First-principles data

| Compound | Space group | Case | Theory | Remark | Result | experiment |
|---|---|---|---|---|---|---|
| CdSiSr | I-4m2 | - | r²SCAN+D3(BJ) | - | DOS within ~0.2 eV of EF 0.468 states/eV per atom | - |
| chalcopyrite AlGaP2 | - | -1.5% (001) biaxial strain | r2SCAN meta-GGA | - | ΔE vs. the undeformed cell 4.389 meV per atom; average in-plane normal stress (+ tensile, − compressive) -2.286 GPa | - |
| Sc2Se | P4/nmm | - | r2SCAN meta-GGA | without LO-TO splitting | highest phonon wavenumber at q = 0 (without LO–TO splitting) 247 cm^-1 | - |
| LaFeIrSi2 | I-4m2 | - | DFT (PBEsol) | - | elastic stiffness constant C33 194.8 GPa; elastic stiffness constant C44 101.1 GPa; Voigt-Reuss-Hill Poisson ratio ν_VRH 0.243; longitudinal sound velocity vl (polycrystalline) 5.468 km/s; aggregate shear-wave velocity VS 3.185 km/s; ΘD (elastic) 412.6 K | - |
| C49 HfSi2 | - | pressure: 16 GPa | HSE12 | - | minimum optical phonon frequency ω_min at the Γ point (imaginary modes negative) 138.5 cm^-1 | - |
| HfS2 | R-3m | - | vdW-DF-cx | - | calculated direct band gap 1.954 eV | - |
| Ge3Mg4N8Si | P1 | - | optB88-vdW | - | orientationally averaged effective hole mass (harmonic average) 1.820 m_0 | - |
| anatase-type NOTa | - | - | MS0 | - | cell volume per atom 13.1 Å3/atom | NOTa (P21/c): volume = 10.66 Å³/atom (diffraction) |